Computed values

* CoPSe in P21/c: SOGGA11 computed band gap 0.00 eV
* Sc2SiTe5Y3 in C2/m, (010) biaxial strain, ε = -0.8%: HSE06 density of states within about 0.4 eV of the Fermi level 0.243 states/eV per atom, energy relative to the unstrained cell 1.599 meV/atom, mean in-plane stress, positive in tension -1.138 GPa
* GaIn5P3Sb3 in P3m1, under uniaxial strain of +2.4% in the [0001] direction: rSCAN computed band gap 0.00 eV
* barium niobium oxide Ba2Nb5O9 in P4/mmm, (001) biaxial strain, ε = +1%: r2SCAN strain normal to the (001) plane -0.635 %
* ordered In0.4Ga0.6As in Imm2, (001) biaxial strain, ε = +3%: PBEsol volume 25.5 Å³ per atom
* rubidium potassium silver phosphide RbKAgP in P21/m: r2SCAN mean electron mass 0.39 electron masses
* sodium iron hydride Na2FeH4 in I4/mmm: PBEsol+SOC density of states within about 0.2 eV of the Fermi level 0.454 states/eV per atom, largest orbital moment on one atom, in size 0.096 μB
* B4CCl6O in R3m, under 1 GPa pressure: r2SCAN+D3(BJ) (remark: without LO-TO splitting) top optical phonon 2203 cm⁻¹
* chromium platinum gold phosphide CrPt4AuP in P4/mmm: HSE06 density of states within about 0.2 eV of the Fermi level 0.369 states/eV per atom, spin polarisation near the Fermi level 58.02 %, largest spin moment on one atom 3.908 μB
* CaPt2Au4 in I4/mmm, +2.4% uniaxial strain along [110]: mBEEF density of states within about 0.2 eV of the Fermi level 0.406 states/eV per atom
* copper manganese oxide CuMnO2 in P-1, under uniaxial strain of +2% in the [100] direction: r2SCAN volume 11.6 Å³ per atom [experiment: unstrained CuMnO2 (C2/m): volume 11.38 Å³/atom (diffraction)]
* AsBa4ITe2 in I4/mmm, constrained to the Ba4SbTe2I lattice: M06-SX computed smallest direct gap 1.611 eV
* Co2Ir2NiAg in Amm2, spins parallel: LDA (remark: doubtful) volume 12.3 Å³ per atom
* C16H12N2O8PtS4 in P-1, under 4 GPa pressure: TM mean electron mass 1.04 electron masses
* titanium oxide TiO2 in P3121: GLLB-SC (remark: doubtful) hole mass (harmonic mean over directions) 2.355 m_e [experiment: TiO2 (anatase, I41/amd): hole mass 0.8 m_e (298 K)]
* AlCo2Ir2Ti2Zn in P-4m2: PBEsol+SOC density of states within about 0.2 eV of the Fermi level 0.415 states/eV per atom, largest spin moment on one atom 0.586 μB, largest orbital moment on one atom, in size 0.008 μB
* Pt5SnSb in P4/mmm, at 12 GPa: r2SCAN density of states within about 0.2 eV of the Fermi level 0.378 states/eV per atom
* Hf2Ir2Co2GaAl in P-4m2: PBEsol net moment 0.24 μB per atom
* Cs2NaInClF5 in I4mm: PBEsol (remark: doubtful) hole mass (harmonic mean over directions) 1.190 m_e
* uranium rhenium boride UReB3 in P63/mmc, +3.6% biaxial strain parallel to (0001), zero out-of-plane strain: r2SCAN mean distance to the nearest neighbour 2.070 Å, shortest distance from U to its first shell of neighbours 2.667 Å, longest distance from U to its first shell of neighbours 2.745 Å
* lanthanum palladium germanide LaPd3Ge in Imma: PBEsol lowest optical phonon at the zone centre (negative if imaginary) 46.48 cm⁻¹
* gray As in R-3m, at 1 GPa: r2SCAN+D3(BJ) density of states within about 0.2 eV of the Fermi level 0.059 states/eV per atom
* lanthanum ruthenium aluminum oxide La2RuAlO6 in R-3: rSCAN density of states within about 0.2 eV of the Fermi level 0.430 states/eV per atom, spin polarisation near the Fermi level -99.77 %, largest spin moment on one atom 0.756 μB
* zinc aluminum tin nitride ZnAl2SnN4 in I-42m: r2SCAN mean electron mass 0.22 electron masses
* Y-Ru compound YRu in Pm-3m: r2SCAN-L volume 19.7 Å³ per atom
* uranium copper arsenide UCuAs2 in P4/nmm, (001) biaxial strain, ε = +1.5%: PBEsol strain normal to the (001) plane -1.866 %
* K2TaNbO6 in Cm: PBEsol (remark: without LO-TO splitting) top optical phonon 824 cm⁻¹
* wurtzite HgTe: AM05 volume 35.3 Å³ per atom [experiment: HgTe (F-43m): volume 33.85 Å³/atom (diffraction)]
* AsGa6P5 in C222, under uniaxial strain of -0.8% in the [010] direction: GFN1-xTB (tight binding) volume 22.7 Å³ per atom
* Ti-Ta-Rh-Al compound TiTa2RhAl8 in Pmm2: PET-OMat-S (machine-learned potential) lowest optical phonon at the zone centre (negative if imaginary) 67.57 cm⁻¹
* strontium copper oxide Sr2Cu3O5 in Immm, [010]–[001] shear strain: +0.75%: r2SCAN density of states within about 0.2 eV of the Fermi level 0.386 states/eV per atom, energy relative to the unstrained cell 0.169 meV/atom, shear stress 0.592 GPa
* Ag2CdS4Si in I-42m: r2SCAN lowest optical phonon at the zone centre (negative if imaginary) 35.62 cm⁻¹